Computed values

According to r2SCAN, Sc3HfC2 (R-3m) has a volume of 17 Å³/atom.
At the r2SCAN+U level, Cr8TiSn7As8O48 (C2) shows a volume of 10 Å³/atom.
According to r2SCAN+D4, Sb2As2OSe2S3 (P21) has a volume of 25 Å³/atom.
According to r2SCAN, Cs12LiAg5BiTa5Te24 (F222) has a volume of 42 Å³/atom.
According to r2SCAN, Zr2Ge3 (Immm) (no spin) has a volume of 19 Å³/atom.
According to r2SCAN, Rb2TiO3 (C2/m) has a volume of 20 Å³/atom.
At the r2SCAN level, KY2AuO5 (P4/mbm) shows a volume of 14 Å³/atom.
According to r2SCAN+rVV10, HgTe2 (P3221) has a volume of 32 Å³/atom.
According to r2SCAN, CsKSc8Zr6N16 (P2/m) has a volume of 13 Å³/atom.
According to r2SCAN, Li4Ag11Al (I4/mmm) has a volume of 16 Å³/atom.
In experiments on CaO (Fm-3m), the volume is 13.91 Å³/atom (diffraction). At the r2SCAN level, CaO (P63/mmc) shows a volume of 14 Å³/atom.
According to HSE06, In2AlP3 (Imm2) has a volume of 24 Å³/atom.
Measurements on PtBi2 (Pa-3) find a volume of 25.08 Å³/atom (diffraction). At the r2SCAN level, pyrite-type PtBi2 shows a volume of 26 Å³/atom.
At the r2SCANh level, LiBa24N8F23 (Cm) shows a volume of 23 Å³/atom.
At the r2SCAN level, Ta3VP4 (Pmm2) shows a volume of 15 Å³/atom.
At the r2SCAN level, Y3Pa3Ge2Si9 (Imm2) shows a volume of 20 Å³/atom.
In experiments on Sb2Te3 (R-3m), the volume is 31.24 Å³/atom (diffraction). At the r2SCAN+D4 level, Sb2Te3 (C2/m) shows a volume of 34 Å³/atom.
According to r2SCAN+rVV10, LiCaH3 (P63/mmc) has a volume of 12 Å³/atom.
Measurements on PbBiO2Cl (Cmcm) find a volume of 19.49 Å³/atom (diffraction). At the r2SCAN level, perite PbBiO2Cl shows a volume of 20 Å³/atom.
According to r2SCAN, LuZrN2 (P4/nmm) has a volume of 13 Å³/atom.
According to r2SCAN+rVV10, Cu2SiTe3 (Cc) has a volume of 26 Å³/atom.
At the r2SCAN level, Hf3TaWSi3N (P6322) shows a volume of 15 Å³/atom.
According to r2SCAN, TiMnAl (Cmcm) has a volume of 15 Å³/atom.
At the r2SCAN level, Ba12Lu22AgScO48 (P1) shows a volume of 15 Å³/atom.
At the r2SCAN level, Ni3Nb7O20 (P-1) shows a volume of 11 Å³/atom.
According to r2SCAN+U, Y7Cu16TaO32 (P1) has a volume of 11 Å³/atom.
At the r2SCAN+rVV10 level, CsRbSnGeI4Br2 (P21) shows a volume of 41 Å³/atom.
According to r2SCAN+rVV10, YSc2Ge6SbTe12 (C2/m) has a volume of 30 Å³/atom.
According to r2SCAN, Sc3ThZrCN4 (C2/m) has a volume of 13 Å³/atom.
At the HSEsol level, MgPH (Ama2) shows a volume of 17 Å³/atom.
According to r2SCAN, La4Cu2O5Se2 (P-4m2) has a volume of 18 Å³/atom.
According to HSE06, BaPd(SeO3)2 (C2/c) has a volume of 18 Å³/atom.